Compound	Symmetry	Functional	Largest driving force per Co atom to decompose in water at pH 0 from 1.23 to 1.8 V [eV]
CoTaO4	C2/m	derived from a Pourbaix diagram (r2SCAN+U, with tabulated energies of ions and oxides)	0.97